Computed values

r²SCAN predicts that trigonal Ir₂Co₇Ni (P3m1, no. 156) (20 GPa) has a density of states within about 0.2 eV of the Fermi energy of 0.775 states/eV per atom, a spin polarization near the Fermi level of -31.29 % and a maximum spin magnetic moment on a single atom of 1.856 μ_B.

rVV10 gives triclinic C₁₂H₁₂N₂Te₂ (P-1, no. 2) (+1.2% strain applied along the [001] axis) an atomic volume of 11 Å³ per atom. Experimentally, unstrained C12H12N2Te2 (P-1) has a volume of 11.63 Å³/atom (93 K, diffraction).

GGA-PBEsol gives TaV3Co4Si4 (Pm) a density of states within about 0.4 eV of the Fermi energy of 0.694 states/eV per atom.

GGA-PBEsol predicts that monoclinic ZrMoWO₈ (Cm, no. 8) (-0.75% strain applied along the [010] axis) has an electron effective mass m* of 0.84 m_e.

TM gives monoclinic Fe₂PtPd₂Ni₂ (C2/m, no. 12) a density of states within about 0.2 eV of the Fermi energy of 0.854 states/eV per atom, a spin polarization near the Fermi level of -71.16 % and a maximum spin magnetic moment on a single atom of 3.039 μ_B.

HSE gives BaTi2O5 (Pnma) (+0.8% uniaxial strain along [010]) a computed minimum direct energy gap of 4.650 eV.

MACE-MPA-0+D3(BJ) (machine-learned potential) predicts that AuCuBi2O2S2 (P-4m2) has an atomic volume of 17 Å³ per atom.

LAK gives monoclinic HfZrTi₂Si₈ (Pm, no. 6) (-1.6% (100) biaxial strain) a density of states within about 0.4 eV of the Fermi energy of 0.257 states/eV per atom.

r²SCAN predicts that TiAl2 (I41/amd) (at 15 GPa) has a relative volume change of -9.857 %.

r²SCAN gives rhombohedral ordered Sn₁.₅Si₁.₅C₄ (R3m, no. 160) an atomic volume of 12 Å³ per atom.

HSE predicts that delafossite ScCuO2 (R-3m) (+1.5% biaxial strain in the (0001) plane) has an atomic volume of 13 Å³ per atom. As measured, unstrained ScCuO2 (R-3m) has a volume of 12.75 Å³/atom (diffraction).

r²SCAN predicts that monoclinic Tl₂Te₅ (C2/m, no. 12) has an E_form of -0.2 eV atom⁻¹.

HSE gives CoPt7 (Fm-3m) (-2% biaxial strain in the (001) plane) (remark: doubtful) a magnetic moment of 0.6 μ_B/atom.

rMS-RPBEl predicts that Ba2Ga3Al4Ge (P-4m2) (+1.5% biaxial strain in the (001) plane) has a computed energy gap of 0.0 eV.

HSE predicts that rhombohedral Sc₄AuAg₂In (R-3m, no. 166) (remark: without LO-TO splitting) has a highest-frequency Γ mode without LO–TO splitting of 215 cm-1.

TM gives trigonal AuCu₄In₃ (P3m1, no. 156) a density of states within about 0.2 eV of the Fermi energy of 0.347 states/eV per atom.

PBEsol+DMFT predicts that orthorhombic Mn₃HgS₄ (Pmm2, no. 25) (remark: not the ground state) has a largest persistent d-electron local moment in the paramagnet of 4.800 μ_B and a largest equal-time local magnetic moment of any d shell of 4.821 μ_B.

GGA-PBEsol predicts that tetragonal Ca₃Ag₂Al (P4/mmm, no. 123) has an incompressibility of 42 GPa.

optB88-vdW gives MnP-type MoAs (Pnma) a density of states within about 0.2 eV of the Fermi energy of 0.610 states/eV per atom.

r²SCAN gives rhombohedral MgPb₃S₂Se₂ (R3m, no. 160) a hole effective mass (harmonic mean over directions) of 0.196 m_e.

HSE gives GeI2 (P63mc) a computed minimum direct energy gap of 2.625 eV and a hole effective mass (harmonic mean over directions) of 1.308 m_e. Experiment gives GeI2 (P-3m1) a band gap of 2.59 eV (optical measurement).

r2SCAN+rVV10 predicts that C6H8N3O5Re (P-1) (remark: doubtful) has an electron effective mass m* of 6.98 m_e.

GGA-PBEsol predicts that Pb2Zn2SSe3 (R3m) has an E_form of -0.5 eV atom⁻¹.

r²SCAN gives hexagonal zinc monosulfide (ZnS) (P6₃mc, no. 186) (10 GPa) a relative volume change of -9.652 %.